r2SCAN gives CaGeO3 perovskite (No. 62) (-2.25% biaxial strain in the (100) plane) a unit cell dimension a of 5.374 Å, a cell parameter along the b axis of 7.281 Å, a lattice constant c of 5.143 Å, a volumetric mass density of 5.304 g cm⁻³, a mean NN distance of 1.957 Å and a minimum first-shell coordination distance d_min of Ca of 2.286 Å. In experiments on CaGeO3 (Pnma), a = 5.269, b = 7.445, c = 5.261 Å (diffraction, on the paper's own axes). In experiments on unstrained CaGeO3 (perovskite, Pnma), the density is 5.17 g/cm³.
HISS gives SnAs4Se7 (No. 164) a calculated band gap of 0.57 eV.
rVV10 predicts that HfSn2S4Se2 (No. 164) has a C13 of 14.02 GPa, a C33 of 35.75 GPa, a C44 of 8.86 GPa and a Voigt-Reuss-Hill Poisson ratio ν_VRH of 0.259.
AM05 predicts that La2CuAuZn4Ge2 (No. 38) (remark: doubtful: it includes the strain energy of another functional's geometry) has an enthalpy of formation of -0.52 eV per atom.
LDA predicts that MgZn4SeTe4 (No. 160) has a calculated minimum direct energy gap of 0.840 eV.
LDA predicts that Rb4HClBr2 (No. 10) has a lowest zone-centre optic mode frequency (negative when imaginary) of 31.76 1/cm.
MACE-MPA-0 (machine-learned potential) gives Ti6Ga2C (No. 189) an isotropic shear modulus μ (Hill approximation) of 60.37 GPa, a Young's modulus (Voigt–Reuss–Hill average) of 155.7 GPa, a C11 of 189.8 GPa, a C12 of 73.66 GPa, a C13 of 97.15 GPa and a C33 of 195.9 GPa.
LAK gives CdHOBr (No. 186) a V/N of 17.0 Å^3/atom.